Calculated properties

When the VTaC(11-20) surface [P3m1] (slab thickness = 6.0 Å) is calculated with MACE-MPA-0 (machine-learned potential), the surface energy γ is 2.99 J/m². When O-site Cl in rutile GeO2 [P42/mnm] (1/16 substitution) is calculated with DFT (PBE), the length of lattice vector a is 4.638 Å, the cell length c is 2.972 Å, the mean dopant–neighbour distance over the 3 closest atoms is 2.317 Å and the volumetric strain based on volume per atom is 9.025 %. We ran WC on CdAu [R-3m] and found that its electronic density of states near the Fermi level (within about 0.4 eV) is 0.278 states/eV per atom. When the GaInSb2(11-20) surface [P3m1] (slab thickness = 8.9 Å) is calculated with DFT-LDA (remark: doubtful: it includes the strain energy of another functional's geometry), the surface energy γ is 0.47 J/m². When the TaZrC2(110) surface [P4/mmm] (slab thickness = 9.1 Å) is calculated with DFT (PBEsol), the electronic density of states near the Fermi level (within about 0.2 eV) is 0.215 states/eV per atom. When the MnMgGe(100) surface [P4/nmm] (slab thickness = 9.7 Å) is calculated with RPBE (remark: doubtful: it includes the strain energy of another functional's geometry), the surface energy γ is 1.14 J/m². We ran PET-OMAD-S (machine-learned potential) on GaInS3 [Cc] and found that its atomic volume is 23.8 Å3/atom. When a sheet of BN [Fmm2] (1 layer) is calculated with DFT-LDA, the cleaving energy is 0.17 J/m². We ran r2SCAN meta-GGA on TiTlKF6 [P3m1] and found that its energy relative to the composition-weighted average of K2TiF6 and Tl2TiF6 in their P-3m1 forms is 5.738 meV atom⁻¹. We ran vdW-DF-cx on an atomically thin sheet of MoSSe [P-3m1] (2-layer slab) and found that its calculated E_gap is 0.92 eV. Experiment gives MoSSe (P3m1) a band gap of 1.96 eV (film, 1 layer, 13 K, scanning tunnelling spectroscopy). We ran MACE-MPA-0 (machine-learned potential) on Pd3SnCd4Li8 [Pm-3m] and found that its arithmetic mean of the Voigt and Reuss shear moduli is 13.35 GPa, its polycrystalline Young's modulus (Hill) is 36.31 GPa, its frequency of the highest optical mode at Γ in the computed cell is 369.5 cm^-1, its energy relative to the composition-weighted average of Li2CdPd and Li2CdSn in their Fm-3m forms is 10.54 meV atom⁻¹ and its ν_VRH is 0.360. When the (110) surface of CdZnTe2 [I-42d] (6.7 Å film) is calculated with DFT (PBEsol), the conduction band minimum below the vacuum level is 3.69 eV. We ran DFT-LDA on a sheet of MoVS4 [Pmma] (1 layer) and found that its electronic density of states near the Fermi level (within about 0.2 eV) is 0.500 states/eV per atom. We ran DFT (PBEsol) on HfSn2Ge3Si2O16 [Pmm2] and found that its atomic volume is 10.1 Å3/atom. We ran r2SCAN meta-GGA on an atomically thin sheet of ScSbSe2Te [R3m] (1-layer-thick film) (remark: doubtful) and found that its conduction band minimum below the vacuum level is 5.09 eV. When WMoO4 [Cm] is calculated with HSE06@PBE, the calculated E_gap is 1.59 eV.